* Hf3S2SeTe3 (P31m), neutral Te vacancy, 27-atom cell: r2SCAN+D3(BJ) mean outward shift of the defect site's first shell of neighbours 0.285 Å, largest shift of a host atom 0.295 Å
* K$_2$CuVS$_4$ (Fddd, no. 70), (100) surface, film thickness 4.0 Å: GGA-PBEsol largest spin moment on one atom 2.100 μB
* Pt₃Al intermetallic (I4/mcm, tetragonal), Bi at the Al position, 1 of 8 replaced: r²SCAN substitution energy 3.1 eV
* CaLa3Se4 (Pm-3m), neutral Se-on-Ca antisite, 32-atom cell: HSE density of states within about 0.4 eV of the Fermi level 0.266 states/eV per atom
* Sr2Pt4Si3 (C2), neutral Sr-on-Pt antisite (4-fold site), 36-atom cell: SCAN+rVV10 (remark: doubtful: the cells may differ in a second way, such as a distortion that only some of them made, so their differences needn't come from the stated change) density of states within about 0.4 eV of the Fermi level 0.428 states/eV per atom
* double perovskite Ba$_2$YSbO$_6$, $\mathrm{Ti_{Y}}$ defect, substitution level 1/4: r²SCAN theoretical gap between filled and empty levels 0.730 eV
* Au$_5$Ag$_2$Zn$_5$ (C2/m, no. 12), $\mathrm{Co_{Au}}$ defect (next to 4 Ag, 2 Au and 6 Zn), substitution level 1/15: HSE (remark: doubtful) density of states within about 0.4 eV of the Fermi level 0.250 states/eV per atom
* Nb3WSi2C6 (P3m1), Hf substituting for Nb (site 1 of 3), 1 in 9: MACE-MPA-0 (machine-learned potential) substitution energy -0.4 eV
* Au$_4$InBiSb$_2$ (I4/mmm, no. 139), neutral $\mathrm{In_{Bi}}$ defect, 32-atom simulation cell: r2SCAN+SOC density of states within about 0.4 eV of the Fermi level 0.452 states/eV per atom
* L12 Fe$_3$Ga, $\mathrm{Bi_{Ga}}$ defect, substitution level 1/8: r2SCAN+rVV10 density of states within about 0.4 eV of the Fermi level 0.446 states/eV per atom, spin polarisation near the Fermi level -30.92 %, net spin moment of the cell 59.4 μB, largest spin moment on one atom 2.640 μB
* AuNbS3 (P21/m), sheet, 1 layer: PBEsol+DMFT largest lasting moment of a d shell in the paramagnet 0.055 μB, largest instantaneous moment of a d shell 1.628 μB
* Hg$_2$Zn$_3$Se$_3$Te$_2$ (Cm, no. 8): HSE formation energy -0.6 eV/atom
* Pt$_2$PdNi$_3$ (P3m1, no. 156): PET-OMat-S (machine-learned potential) formation energy 0.0 eV/atom
* Ag$_5$CuAl$_4$ (Pm, no. 6), neutral $\mathrm{V_{Ag}}$ defect (site 3 of 5), 40-atom simulation cell: GGA-PBEsol density of states within about 0.4 eV of the Fermi level 0.256 states/eV per atom
* Se$_2$S (P2$_1$, no. 4), $\mathrm{As_{Se}}$ defect (site 2 of 2), substitution level 1/24: rVV10 substitution energy 0.5 eV
* Co$_3$PdNi (R3m, no. 160): r²SCAN density of states within about 0.2 eV of the Fermi level 0.943 states/eV per atom, spin polarisation near the Fermi level -69.64 %, largest spin moment on one atom 1.949 μB
* MgPb$_3$SnS$_5$ (R3m, no. 160), (11$\bar{2}$0) surface, film thickness 4.0 Å: HSE electron affinity 2.7 eV
* Ta$_2$CrS$_6$ (C2/m, no. 12), atomically thin sheet, thickness 1 layer: r²SCAN density of states within about 0.2 eV of the Fermi level 0.270 states/eV per atom, spin polarisation near the Fermi level -47.50 %, largest spin moment on one atom 2.657 μB
* Ag$_2$V$_3$S$_6$Te (P$\bar{6}$2m, no. 189): SevenNet-0 (machine-learned potential) volume 18 Å³/atom; vs experimental value: volume 17.74 Å³/atom (293 K, diffraction)
* Fe$_5$Pt$_2$PdNi$_2$ (Pmmm, no. 47), (110) surface, film thickness 4.3 Å: HSE12s (remark: doubtful: the cells may be in different spin or electronic states, so their differences needn't come from the stated change) density of states within about 0.2 eV of the Fermi level 0.301 states/eV per atom, spin polarisation near the Fermi level -25.02 %, largest spin moment on one atom 3.592 μB
* Y$_3$RuO$_7$ (C222$_1$, no. 20), $\mathrm{Co_{Ru}}$ defect, substitution level 1/4: HSE (remark: not the ground state; doubtful) theoretical widest gap near the Fermi level 1.687 eV
* CaMnF$_6$ (C2/m, no. 12), (010) surface, film thickness 11.4 Å: r²SCAN electron affinity 6.1 eV
* ordered Tl$_2$S$_{0.5}$Se$_{0.5}$ (C2/m, no. 12): r²SCAN shortest distance between two atoms 2.932 Å
* MnPt7Ge2 (I4/mmm): MACE-MPA-0 (machine-learned potential) lowest optical phonon at the zone centre (negative if imaginary) 59.12 cm⁻¹